1. Sc5Co2PtIn2 (space group P4/mbm): r2SCAN + spin-orbit coupling m_orb(Co) for M ∥ c 0.029 Bohr magnetons, Co orbital moment for magnetization along the a axis 0.034 Bohr magnetons
2. NiCoRhO₄ (space group P4₁22): r2SCAN+U size of the Co NMR quadrupolar coupling C_Q 7.31 MHz, highest nuclear quadrupole resonance frequency of cobalt 1.56 MHz, electric field gradient V_zz at Rh -9.44 ×10²¹ V/m², Rh quadrupolar asymmetry parameter η_Q 0.54
3. C17H17N3O4 (space group P1): r2SCAN+rVV10 volume 8.7 Å³/atom; vs expt.: volume 9.09 Å³/atom (100 K, diffraction)
4. Al₂Se₃ (aluminum selenide) (space group P3m1): r2SCAN + spin-orbit coupling r2SCAN band gap with spin-orbit coupling 1.76 eV; vs expt.: Al2Se3 (wurtzite, P63mc): band gap 3.1 eV (298 K)
5. Au₃In₂Si (space group Cmcm): r²SCAN Fermi-level density of states g(E_F) in the presence of SOC 0.26 per eV per atom
6. ZrNi₂ZnAl₄ (space group I4/mmm): r²SCAN g(E_F) 0.40 per eV per atom
7. Nb₄B₃C₂ (space group Cmcm): r²SCAN intraband plasma frequency 3.52 eV, rms Fermi velocity ⟨v_F²⟩^(1/2) 5.32 ×10⁵ m/s, ρλ 22.5 ×10⁻¹⁶ Ω m², min. plasma freq. 1.96 eV, largest principal value of ω_p 4.23 eV, product of resistivity and electron mean free path along the most favourable axis 15.9 ×10⁻¹⁶ Ω m²
8. Ba2IrO6 (space group Fm-3m): r²SCAN elastic stiffness constant C11 88.1 GPa, elastic stiffness constant C12 51.8 GPa, elastic stiffness constant C44 28.0 GPa
9. Tl3Ag(SeO4)2 (space group P-3m1): r2SCAN + spin-orbit coupling hole-band spin splitting 0.00 meV, linear spin-splitting coefficient for holes 0.00 eV Å, CB spin splitting 0.00 meV, spin-splitting strength α in the conduction band 0.00 eV Å
10. LaMg₃Pt₂ (space group Immm): r²SCAN g(E_F) 0.40 per eV per atom
11. carbon tetrachloride-III: r2SCAN+rVV10 E_f -0.31 eV/atom
12. ScHf₃Ga₁₂ (space group P4mm): r²SCAN average Sc Bader charge 1.39 e, average Hf Bader charge 1.29 e, average Ga Bader charge -0.44 e
13. AcMn₂PaO₈ (space group I-4): r2SCAN+U conduction-band effective mass 11.00 m₀
14. Mg3CoO4 (space group Cmmm): HSE06 computed lowest direct bandgap 4.46 eV
15. NaVOF₄·H₂O (space group Pna2₁): r2SCAN + spin-orbit coupling hole-band spin splitting 0.00 meV, CB spin splitting 0.00 meV
16. Rb₂Bi(IO₃)₅ (space group Aem2): r²SCAN elastic stiffness constant C11 52.9 GPa, elastic stiffness constant C12 24.0 GPa, elastic stiffness constant C13 6.2 GPa, elastic stiffness constant C22 64.2 GPa, elastic stiffness constant C23 20.9 GPa, elastic stiffness constant C33 48.4 GPa
17. MnCN₂ (manganese carbodiimide) (space group R-3m): r2SCAN shifted to the HSE06 gap lowest photon energy with direct absorption coefficient α_dir ≥ 1 μm⁻¹ 3.86 eV, computed absorption edge offset above E_g 0.54 eV, lowest photon energy with direct absorption coefficient α_dir ≥ 10 μm⁻¹ 4.31 eV, direct absorption coefficient at 589 nm 0.00 per μm, ideal solar cell efficiency for a 0.5 μm thick absorber with direct absorption only 0.1 %
18. Ag6Au3In2 (space group C2/m): r²SCAN Ag 4d electron count per atom (filled states) 9.8, Ag 4d-band center vs. E_F (occupied states) -4.94 eV, Au 5d electron count per atom (filled states) 9.7, Au 5d-band center vs. E_F (occupied states) -4.63 eV, In 5s electron count per atom (filled states) 1.4, In 5s-band center vs. E_F (occupied states) -6.04 eV
19. CrB-type PrGa: r²SCAN g(E_F) 0.82 per eV per atom
20. SrMg₃Sn₂ (space group C2/m): r²SCAN Fermi-level density of states g(E_F) in the presence of SOC 0.26 per eV per atom
21. Ra₃In₂O₆ (space group I4/mmm): HSE06 computed lowest direct bandgap 2.48 eV, computed band gap with SOC 1.85 eV, computed lowest direct bandgap including spin-orbit interaction 2.33 eV
22. Sr₂VMoO₆ (space group I4/mmm): r2SCAN+U hydrostatic pressure coefficient of the energy gap -32.4 meV/GPa, computed bandgap volume deformation potential α_V 5.38 eV, logarithmic volume derivative of the magnetic moment 0.23, bulk modulus 166 GPa
23. LiRhIn₂ (space group Fm-3m): r²SCAN Im ε_inter at ħω = 0.5 eV 25, Im ε_inter at ħω = 0.75 eV 15, Im ε_inter at ħω = 1 eV 6.0, Im ε_inter at ħω = 1.25 eV 3.6, Im ε_inter at ħω = 1.5 eV 3.0, Im ε_inter at ħω = 2 eV 8.6
24. RbClF4 (space group C2/c): HSE06 computed electronic band gap 5.64 eV
25. Na₆TlSb₄ (space group C2/c): r2SCAN+rVV10 d_NN(Tl–Tl) 2.92 Å, distance between the nearest thallium and antimony atoms 2.94 Å, d_NN(Sb–Sb) 2.99 Å, distance between the nearest sodium and antimony atoms 3.11 Å, distance between the nearest sodium and thallium atoms 3.14 Å
26. CaRuRh₂Ga₄ (space group R-3m): r²SCAN average Ca Bader charge 1.41 e, average Ru Bader charge -0.59 e, average Rh Bader charge -0.93 e, average Ga Bader charge 0.26 e
27. SrEuF₄ (space group P4/mmm): r2SCAN+U mean combined spin moment of each Eu atom and the polarization it induces 6.99 Bohr magnetons
28. Nb₂CuZn (space group P4/mmm): r²SCAN distance between the nearest niobium and copper atoms 2.78 Å, distance between the nearest niobium and zinc atoms 2.78 Å
29. AgGaCl₅ (space group C2/c): r2SCAN+rVV10 E_f -1.03 eV/atom
30. InGa₄Al (space group C2/m): r²SCAN In 5s electron count per atom (filled states) 1.3, In 5s-band center vs. E_F (occupied states) -4.29 eV, In 5p electron count per atom (filled states) 1.5, In 5p-band center vs. E_F (occupied states) -3.79 eV, Ga 4s electron count per atom (filled states) 1.2, Ga 4s-band center vs. E_F (occupied states) -5.70 eV
31. Sc₄NiIr₃ (space group I4/mmm): r²SCAN Fermi-level density of states g(E_F) in the presence of SOC 0.42 per eV per atom, cohesion energy calculated with SO coupling 5.93 eV/atom
32. Zr2Pd2Cu2GaAl (space group P-4m2): r²SCAN elastic stiffness constant C11 207 GPa, elastic stiffness constant C12 107 GPa, elastic stiffness constant C13 140 GPa, elastic stiffness constant C33 174 GPa, elastic stiffness constant C44 48.9 GPa, elastic stiffness constant C66 16.3 GPa